Calculated properties

DFT-r2SCAN run on Li-Nb-Fe-Sn compound LiNbFeSn in F-43m, cubic finished: theoretical band gap = 0.83 eV
optPBE-vdW run on CuPdAu2Ni2Sn4 in P3m1, trigonal, 2/2 SL finished: theoretical band gap = 0.00 eV
DFT-HSE06 run on Sr2Ag2Bi2Se3S3 in Pm, monoclinic, 1/1 SL finished: theoretical band gap = 1.68 eV
DFT-PBEsol run on CoNi3Se2S2 in P-42m, 2 + 2 superlattice finished: theoretical band gap = 0.00 eV
rev-vdW-DF2 run on Ni2SnTe2 (nickel tin telluride), free-standing 2D crystal, bilayer, one layer rotated by 180°, Te directly above Ni finished: theoretical band gap = 0.00 eV
BLYP run on scheelite-type CaMoO4 in I4_1/a, tetragonal finished: theoretical band gap = 3.39 eV; vs experimental value: band gap 3.87 eV (powder, optical band gap)
DFT (LDA) run on Zr-Ta-Sn compound ZrTa3Sn2 in Fmm2, orthorhombic finished: theoretical band gap = 0.00 eV
DD-r²SCANH run on Rb2SrCaAsP in Pm, monoclinic, 2/2 SL finished: theoretical band gap = 2.37 eV
evGW0@r²SCAN run on ordered SnSe0.5S0.5 in Pm, monoclinic, 1/1 SL finished: theoretical band gap = 0.62 eV
DFT-PBEsol run on Mg4RhNiAuAg in R3m, rhombohedral, 1/1 SL finished: theoretical band gap = 0.00 eV
DD-PBE0 run on ordered Sr0.5Ca0.5F2 in P4/nmm, tetragonal, 4/4 SL finished: theoretical band gap = 12.15 eV
DFT-PBEsol run on NaLiPbGeBr3Cl3 in R3, rhombohedral, 1/1 SL finished: theoretical band gap = 2.78 eV
HSE06+D3(BJ) run on ordered Ta0.5Nb0.5S2 in P3m1, trigonal, 4/4 SL finished: theoretical band gap = 0.00 eV
MS-B86bl run on chalcopyrite CuInSe2 finished: theoretical band gap = 0.00 eV; vs experimental value: band gap 1.05 eV (chalcopyrite, p-type)
AM05 run on SrNiPdGaSi in P4/nmm, 1 + 1 superlattice finished: theoretical band gap = 0.00 eV
DFT-r2SCAN run on ZrMnGaC (zirconium manganese gallium carbide) in P-6m2, hexagonal finished: theoretical band gap = 0.00 eV